At the LDA level, HfMoN2 (space group P-6m2) (on the lattice of HfZrN2) (remark: doubtful) shows a mean Fermi velocity of 3.315 10⁵ m/s.
At the PBEsol level, LaAgOSe (space group I41md) shows a volume of 19.6 Å³/atom.
According to PBEsol, Pt4Ni4Ge3Ti5 (space group Pm) has a density of 10.88 g/cm³, a mean distance to the nearest neighbour of 2.479 Å, a lattice constant a of 4.951 Å, a lattice constant b of 4.353 Å, a lattice constant c of 10.45 Å and a β of the conventional cell of 93.94 °.
According to PET-OMAD-S (machine-learned potential), intermetallic Ti3Nb (space group Pm-3m) has an energy of formation of 0.09 eV/atom.
According to Stillinger-Weber (force field), a free-standing 2D crystal of WS2 (tungsten sulfide) (remark: without LO-TO splitting) has a top optical phonon of 486 cm-1.
At the PBE level, D022 NbPd3 (space group I4/mmm) (+1.6% biaxial strain in the (100) plane, other dimensions held) shows a density of states within about 0.2 eV of the Fermi level of 0.513 states/eV per atom, a mean Fermi velocity of 4.320 10⁵ m/s, an energy relative to the unstrained cell of 9.848 meV/atom and a mean in-plane stress, positive in tension of 6.254 GPa.
According to r2SCAN, CaAu2O4 (calcium gold oxide) (space group I41/a) (same cell size and shape as SrAu2O4) has a calculated smallest direct gap of 1.859 eV.
According to CHGNet 0.3.0 (machine-learned potential), L12 Fe3Pt (+1% biaxial strain parallel to (001)) has a lowest optical phonon at the zone centre (negative if imaginary) of -46.40 cm⁻¹.
At the PBEsol level, TaMoC2 (tantalum molybdenum carbide) (space group P4/mmm) shows an energy of formation of -0.29 eV/atom.
According to r²SCAN+D3(BJ), HfZr2S6 (space group P-3m1) (+2.25% shear strain between [1-100] and [11-20]) (remark: doubtful) has a mean electron mass of 0.64 m_e.
At the WC level, a free-standing 2D crystal of ZrSnS4 (zirconium tin sulfide) (ε_biax = +0.5% in plane) (remark: doubtful: the gap is so narrow that the bands may be inverted) shows a hole mass (harmonic mean over directions) of 0.326 m_e.
At the rSCAN level, CuAg2BN2 (space group I4/mmm) (remark: doubtful: it includes the strain energy of another functional's geometry) shows an energy of formation of 0.61 eV/atom.
At the PBEsol level, intermetallic Ta2WMo2 (space group I4mm) (+1.5% (001) biaxial strain, out-of-plane dimension fixed) shows a mean distance to the nearest neighbour of 2.758 Å, a shortest distance from W to its first shell of neighbours of 2.731 Å and a longest distance from W to its first shell of neighbours of 3.247 Å.
According to PBEsol, Mn3Co3Ni2N2 (space group P4mm) has a density of 7.990 g/cm³, a mean distance to the nearest neighbour of 1.986 Å, a lattice constant a of 3.692 Å and a lattice constant c of 7.425 Å.
At the PBE+D3(BJ) level, Al4TeSeS2 (space group P3m1) shows an energy of formation of -0.64 eV/atom.
According to PET-OMAD-S (machine-learned potential), WC-type NbN (P = 12 GPa) has a volume of 10.3 Å³/atom. When NbN (P-6m2) at ambient pressure is measured, the volume is 10.44 Å³/atom (diffraction).